Simulation summary

Within optB86b-vdW, trigonal lithium metaniobate is found to have an elastic constant C33 of 231 GPa, an elastic constant C44 of 59.7 GPa and an elastic constant C66 of 69.5 GPa. In experiments on it, the C33 is 245 GPa (single crystal, constant field), the C44 is 60 GPa (trigonal, 298 K) and the C66 is 75 GPa (single crystal).
indium monophosphide was studied in PBE+D3, where its isotropic shear modulus equals 31.3 GPa, its isotropic Young's modulus equals 80.8 GPa, its isotropic Poisson's ratio equals 0.293, its elastic constant C11 equals 91.7 GPa, its elastic constant C12 equals 51.8 GPa and its elastic constant C13 equals 51.8 GPa. In experiments on InP (F-43m), the shear modulus is 34 GPa, the Young's modulus is 93.8 GPa (zincblende, isotropic polycrystal average), the Poisson's ratio is 0.36, the C11 is 101.1 GPa (298 K) and the C12 is 57.6 GPa (cubic ZnS structure).
crocoite (lead(II) chromate) was studied in vdW-DF-cx, where its elastic constant C33 equals 76.7 GPa, its elastic constant C44 equals 25.9 GPa and its elastic constant C66 equals 17.5 GPa.
Within GGA-PBE, Rb2In2(Te4O10)(TeO3)2 (P-1, triclinic) is found to have a volume of 19 Å³ per atom. As measured, it has a volume of 17.27 Å³/atom (298 K, diffraction).
tetragonal thallium indium selenide (lattice parameters and atomic positions from r2SCAN+rVV10) was studied in HLE17, where its theoretical least direct gap equals 1.36 eV. In the lab, TlInSe2 (I4/mcm) shows a smallest direct gap of 1.36 eV (TlSe type, single crystal, forbidden direct transition fit, optical absorption).
K4Ge(P2S6)2 (C2/c, monoclinic) was studied in r²SCAN, where its formation energy equals -0.8 eV per atom.
Within AM05, CePt (Cmcm) is found to have a volume of 22 Å³ per atom. In experiments on it, the volume is 23.78 Å³/atom (diffraction).
chalcopyrite copper indium selenide (I-42d, tetragonal) was studied in r2SCAN+rVV10, where its volume equals 24 Å³ per atom. Measurements on CuInSe2 (I-42d) find a volume of 24.26 Å³/atom (diffraction).
Within GGA-PBEsol, sillenite-type Bi12GeO20 is found to have a volume of 16 Å³ per atom. Experiment gives it a volume of 15.82 Å³/atom (diffraction).
Within PBEsol, at 300 K with vibrations, on the crystal relaxed again in that, neighborite (sodium magnesium trifluoride) is found to have a volume of 12 Å³ per atom. Experimentally, it has a volume of 11.20 Å³/atom (175 K, diffraction).
strontianite (strontium carbonate) (Pnma, orthorhombic) was studied in HSE06+D3, where its elastic constant C33 equals 111 GPa, its elastic constant C44 equals 39.1 GPa and its elastic constant C66 equals 28.0 GPa.
K2CuGa3Se6 (C2/c) was studied in r²SCAN, where its volume equals 26 Å³ per atom. Measurements on K2CuGa3Se6 (C2/c) find a volume of 26.18 Å³/atom (293 K, diffraction).
Cs2ZnGe3Se8 (P212121, orthorhombic) was studied in vdW-DF2, where its volume equals 34 Å³ per atom. As measured, Cs2ZnGe3Se8 (P212121) has a volume of 30.14 Å³/atom (293 K, diffraction).
Within G0W0@r2SCAN, marcasite-type ruthenium diarsenide (structure from r2SCAN relaxation) is found to have a theoretical band gap of 0.8 eV. Experiment gives it an optical gap of 0.8 eV (powder, 295 K, approximate, diffuse reflectance).
K2AgVS4 (Fddd, orthorhombic) (lattice parameters and atomic positions from r2SCAN+rVV10) was studied in G0W0@r2SCAN, plus r2SCAN's shift by spin-orbit coupling, where its theoretical band gap equals 2.7 eV.
Na2In2GeSe6 (Cc, monoclinic) was studied in revPBE, where its volume equals 32 Å³ per atom. When Na2In2GeSe6 (Cc) is measured, the volume is 28.33 Å³/atom (293 K, diffraction).
calcite-type cadmium(II) carbonate was studied in vdW-DF-cx, where its elastic constant C33 equals 99.6 GPa, its elastic constant C44 equals 34.8 GPa and its elastic constant C66 equals 44.5 GPa.
Within LDA, perovskite potassium trifluorocobaltate(II) (Pm-3m, cubic) is found to have a spin moment of Co of 2.37 μB. When it is measured, the ordered moment is 3.33 μB (powder, for Co, neutron diffraction).
thallium vanadium sulfide (I-43m, cubic) was studied in vdW-DF3-opt2, where its volume equals 27 Å³ per atom. Measurements on it find a volume of 26.41 Å³/atom (diffraction).
Within optB86b-vdW, FeAl (Pm-3m) is found to have an isotropic shear modulus of 103 GPa, an isotropic Young's modulus of 261 GPa, an isotropic Poisson's ratio of 0.264, an elastic constant C11 of 268 GPa, an elastic constant C12 of 142 GPa and an elastic constant C13 of 142 GPa. In the lab, FeAl (Pm-3m) shows a Young's modulus of 250 GPa (B2, polycrystal, typical value for 40-49 at.% Al).
bismuth tetrathiophosphate (Ibca, orthorhombic) was studied in GGA-PBEsol, where its formation energy equals -0.3 eV per atom.
gallium monophosphide was studied in B3LYP (remark: of the electrons alone, at long wavelengths), where its refractive index equals 3.03 and its birefringence equals 0.000. Measurements on GaP (F-43m) find a refractive index of 3.31 (visible).
CaF2 (Fm-3m) was studied in r2SCAN+rVV10, where its highest phonon at Γ with LO-TO splitting equals 483 cm⁻¹ and its LO phonon at Γ equals 483 cm⁻¹. When it is measured, the zone-centre LO phonon is 473 cm⁻¹ (fluorite).
ReB4 (P63/mmc) was studied in rev-vdW-DF2, where its formation energy equals -0.2 eV per atom.
HfRh (Pm-3m, cubic) was studied in r2SCANh, where its volume equals 17 Å³ per atom. When it is measured, the volume is 16.80 Å³/atom (diffraction).
SmPO4 (P21/c) was studied in HSE06+D3 (remark: 4f levels left out), where its theoretical band gap equals 7.7 eV.
rhombohedral elemental bismuth was studied in r2SCANh, where its isotropic shear modulus equals 14.5 GPa, its isotropic Young's modulus equals 37.3 GPa, its isotropic Poisson's ratio equals 0.287, its elastic constant C11 equals 74.3 GPa, its elastic constant C12 equals 25.5 GPa and its elastic constant C13 equals 20.2 GPa. Measurements on Bi (R-3m) find a shear modulus of 12 GPa, a Young's modulus of 32 GPa (rhombohedral), a Poisson's ratio of 0.33 (293 K, isotropic solid), a C11 of 63.5 GPa (single crystal, 300 K), a C12 of 24.52 GPa (290 K, ultrasonic pulse echo overlap) and a C13 of 24.7 GPa (single crystal, 295 K).
Within RPBE, La3Si2 (P4/mbm) is found to have a formation energy of -0.6 eV per atom.
C15 LaRh2 (Fd-3m) was studied in SCAN, where its net magnetic moment equals 0.0 μB per atom.
chromium gallium carbide (P63/mmc, hexagonal) was studied in r2SCAN+D4 (remark: in its own antiferromagnetic order), where its net magnetic moment equals 0.0 μB per atom.
Ba(N3)2 (P21/m) was studied in HSE06+D3, where its formation energy equals -0.2 eV per atom. As measured, Ba(N3)2 (P21/m) has a formation enthalpy of -22.2 kJ/mol (298 K).
calcite (calcium carbonate) was studied in GGA-PBE, where its bulk modulus equals 74 GPa. Measurements on it find a bulk modulus of 70 GPa (calcite).